When delafossite silver aluminate (space group R-3m, rhombohedral) (-1% (0001) biaxial strain) is calculated with PBEsol, the volume is 10.7 Å³/atom. In the lab, unstrained AgAlO2 (P63/mmc) shows a volume of 11.09 Å³/atom (diffraction).

When Ba2ScBiO6 (space group Fm-3m, cubic) is calculated with MACE-MPA-0 (machine-learned potential), the shear modulus (Hill average) is 73.86 GPa, the Young's modulus (Hill average) is 182.9 GPa, the elastic constant C11 is 226.3 GPa, the elastic constant C12 is 61.43 GPa, the elastic constant C44 is 68.64 GPa and the Poisson's ratio (Hill average) is 0.238.

When Sr3Ga2SnPb (space group Imm2) (on the lattice of Sr3Ga2SnGe) is calculated with HSE06, the density of states within about 0.2 eV of the Fermi level is 0.238 states/eV per atom.

We ran optB86b-vdW on WTlOBr4 (space group C2/m, monoclinic) (remark: doubtful: it includes the strain energy of another functional's geometry) and found that its formation energy is -1.18 eV/atom.

We ran r2SCAN on CuTaN2 (space group P4/mmm) and found that its density of states within about 0.2 eV of the Fermi level is 0.383 states/eV per atom, its mean Fermi velocity is 5.820 10⁵ m/s, its Drude plasma energy (mean over directions) is 6.550 eV, its Drude plasma energy (in the basal plane) is 6.785 eV, its Drude plasma energy (along c) is 6.051 eV and its resistivity times mean free path, ρλ (mean over directions) is 8.193 10⁻¹⁶ Ω m².

We ran r2SCAN on Y2HfIn2 (space group Immm, orthorhombic) and found that its formation energy is -0.35 eV/atom.

We ran HSE12s on Bi2GeO5 (space group Cmc21) (+1.5% biaxial strain in the (100) plane, other dimensions held) and found that its calculated band gap is 3.92 eV. Measurements on Bi2GeO5 (orthorhombic, Cmc21) find an optical gap of 3.35 eV (powder, nanostructure, from absorption edge near 370 nm, nanosheet microflowers, UV-vis diffuse reflectance).

We ran PET-OMat-S (machine-learned potential) on GaAl3N3As (space group Pm, monoclinic) and found that its volume is 13.4 Å³/atom.

When Ba4CaSe5 (space group I4/mmm, tetragonal) is calculated with rVV10, the hole mass (harmonic mean over directions) is 0.486 m_e.

We ran SevenNet-l3i5+D3(BJ) (machine-learned potential) on Sb2SnSe5 (space group P1, triclinic) (-0.8% (001) biaxial strain) (remark: without LO-TO splitting) and found that its highest zone-center phonon frequency is 232 cm-1.

When V4AgAlC2 (space group P-6m2) is calculated with OFR2, the density of states within about 0.2 eV of the Fermi level is 0.574 states/eV per atom.

We ran LDA on Cd3HgSTe3 (space group P3m1, trigonal) and found that its volume is 30.9 Å³/atom.

We ran TASK on SnGe2SiSe8 (space group P-4, tetragonal) and found that its calculated band gap is 2.32 eV.

When ZrTi3Si2Ge2 (space group Pm, monoclinic) is calculated with SevenNet-0 (machine-learned potential) (remark: without LO-TO splitting), the highest zone-center phonon frequency is 354 cm-1.

We ran HSE06 on RhPt5 (space group Cmmm, orthorhombic) (+3% biaxial strain in (010), no Poisson relaxation) and found that its lowest optical phonon at the zone centre (negative if imaginary) is 85.15 cm⁻¹.

We ran HSE06+BSE on Ba2Nb2O7 (space group C2/m, monoclinic) and found that its binding energy of the lowest direct exciton is 1.685 eV, its energy of the lowest bright exciton is 4.424 eV and its refractive index at 589 nm with excitons is 1.905.